First-principles data

Formula & Space group & Case & experimental value & Method & Volume [Å³/atom] \\
\hline
ordered AlP$_{0.6}$As$_{0.4}$ & No. 5 & - & - & GFN1-xTB (tight binding) & 21.4 \\
Mn$_{2}$PdNiSb$_{2}$ & No. 160 & under biaxial strain of -1% in the (0001) plane & - & MACE-MPA-0 (machine-learned potential) & 18.5 \\
spinel trinickel tetraselenide & - & - & Ni3Se4 (C2/m): volume = 16.79 Å³/atom (diffraction) & DFT (PBEsol) & 17.0 \\
Mn$_{6}$CN$_{2}$ & No. 162 & pressure: 10 GPa & - & PET-OMat-S (machine-learned potential) & 9.2 \\
Pb$_{2}$GeSiP$_{4}$ & No. 82 & - & - & DFT (PBEsol) & 22.3 \\
VNi2 & I4/mmm & - & VNi2 (Immm): volume = 11.57 Å³/atom (diffraction) & r2SCAN meta-GGA & 11.3 \\
Sc$_{4}$BiS$_{3}$ & No. 139 & - & - & DFT (PBEsol) & 19.5 \\
NbMoSe4 & P-3m1 & - & - & r2SCAN+D3(BJ) & 21.3 \\
Hf$_{4}$ZnC$_{3}$ & No. 194 & - & - & r2SCAN meta-GGA & 14.4 \\
CsNaBr2 & P4/nmm & - & - & HSE06 hybrid DFT & 39.5 \\
La$_{2}$RhPt$_{3}$Si$_{4}$ & No. 115 & - & - & DFT (PBEsol) & 17.7 \\
ε-InSe & P-6m2 & +2.4% uniaxial strain along [11-20] & - & rev-vdW-DF2 & 30.1 \\
TaNbMo2 & Pmmm & -1% biaxial strain in the (010) plane & - & r2SCAN meta-GGA & 16.5 \\
ZrAu$_{5}$Ag$_{2}$ & No. 139 & - & - & DFT (PBEsol) & 17.4 \\
Pd$_{5}$AuCd$_{2}$ & No. 139 & - & - & SevenNet-l3i5 (machine-learned potential) & 16.8 \\
ScInAl$_{2}$O$_{6}$ & No. 164 & - & - & DFT-LDA & 10.4 \\
V2MoFe & Fm-3m & - & - & r2SCAN+rVV10 & 12.8 \\
Ca$_{3}$PdGa$_{3}$Ge$_{2}$ & No. 189 & - & - & r2SCAN meta-GGA & 20.3 \\
LaY$_{2}$RhPd$_{2}$Si$_{3}$ & No. 38 & - & - & MACE-MPA-0 (machine-learned potential) & 19.5 \\
In$_{4}$AlN$_{4}$Sb & No. 44 & - & - & GAM & 19.7 \\
Ti$_{2}$RhNi$_{8}$ & No. 12 & - & - & r2SCAN meta-GGA & 11.5 \\
TaNiCo$_{2}$ & No. 123 & - & - & DFT (PBEsol) & 11.7 \\
Al$_{2}$GeS & No. 122 & pressure: 4 GPa & - & AM05 & 20.7 \\
Hf3Si3N8 & R3 & - & - & DFT (PBEsol) & 11.5 \\